crystal & space group & system & experiment & functional & result \\
\hline
O2 Sn1 Zn1 & P4mm, #99 & - & - & LDA (VWN) & m_e* 0.34 m₀ \\
Ba1 O2 S1 Sn1 & P4/mmm, #123 & at p = 1.5 GPa & - & PBEsol & volume change -1.488 % \\
Fe & I4/mmm & -1.5% biaxial strain in the (001) plane, other dimensions held & unstrained Fe (γ, Fm-3m): ordered moment = 0.7 μB (for Fe, neutron diffraction) & PBEsol & DOS within ~0.4 eV of E_F 1.275 states/eV per atom; largest on-site spin moment 1.185 Bohr magnetons; total energy per atom referenced to zero strain 10.04 meV atom⁻¹; average in-plane stress (tensile positive) -10.92 GPa \\
As1 Ga1 In5 P2 Sb3 & Pm, #6 & - & - & MACE-MPA-0+D3(BJ) (machine-learned potential) & cell volume per atom 30 Å^3/atom \\
Co1 Ni1 Si4 & P4/nmm, #129 & applied [001]–[100] shear of +3.6% & - & PBEsol & mean nearest-neighbor separation 2.283 Å; minimum distance from Ni to its nearest neighbors 2.290 Å; maximum first-shell bond length around nickel 2.376 Å \\
Li2 Zn1 & I4/mmm, #139 & - & - & PBE & mass density 2.664 g/cm³; unit-cell parameter a 2.809 Å; unit-cell edge length c 12.52 Å; mean distance d_avg of the 12 nearest atoms from the Li site 2.891 Å \\
RhO2 (rhodium dioxide) & I4_1/amd, #141 & - & RhO2 (P42/mnm): formation enthalpy = -244.9 kJ/mol (powder, 298.15 K, solid-state EMF cell) & MACE-MPA-0 (machine-learned potential) & formation energy per atom -0.7 eV per atom \\
2H-indium arsenide & - & - & InAs (wurtzite, P63mc): band gap = 0.44 eV (nanostructure, 300 K, polarized photocurrent spectroscopy) & PBE0 & theoretical E_gap 1.1 eV \\
Al1 In4 P5 & Imm2, #44 & (100) plane strained biaxially by -2.4%, remaining dimensions unchanged & - & PET-OMat-S (machine-learned potential) & total energy per atom referenced to zero strain 14.51 meV atom⁻¹; average in-plane stress (tensile positive) -4.042 GPa \\
Al1 In1 N2 & P3m1, #156 & ε_biax = +0.75% in the (0001) plane & Al0.5In0.5N (alloy, wurtzite, P63mc): optical gap = 2.56 eV (film, sputtered on sapphire, degenerate n-type 10^20-10^21 cm-3, Burstein-Moss shifted) & GW (G0W0@PBE) & theoretical min. direct gap 2.057 eV \\
Al3 As2 P1 & Imm2, #44 & - & - & GFN1-xTB (tight binding) & θ_D from the mean sound velocity 367.5 K \\
AlCl3 (aluminum chloride) & C2/m, #12 & ε_biax = +2% in the (001) plane & unstrained AlCl3 (C2/m): volume = 22.09 Å³/atom (diffraction) & PBEsol+D3 & cell volume per atom 22 Å^3/atom \\
hexagonal yttrium oxide & P-3m1, #164 & - & Y2O3 (Ia-3): volume = 14.87 Å³/atom (diffraction) & LDA+U & cell volume per atom 13 Å^3/atom \\
Cd1 Mg1 Se4 Zn2 & Pm, #6 & - & - & PBEsol & m_e* 0.10 m₀ \\
As1 F6 Sb1 & Pm, #6 & - & - & PBEsol+D3(BJ) & theoretical E_gap 4.6 eV \\
Ba4Se3S & Pm-3m & - & - & LDA & arithmetic mean of the Voigt and Reuss shear moduli 25.79 GPa; Young's modulus E in the Hill approximation 65.27 GPa; elastic constant C11 110.3 GPa; elastic constant C12 14.37 GPa; elastic constant C44 16.58 GPa \\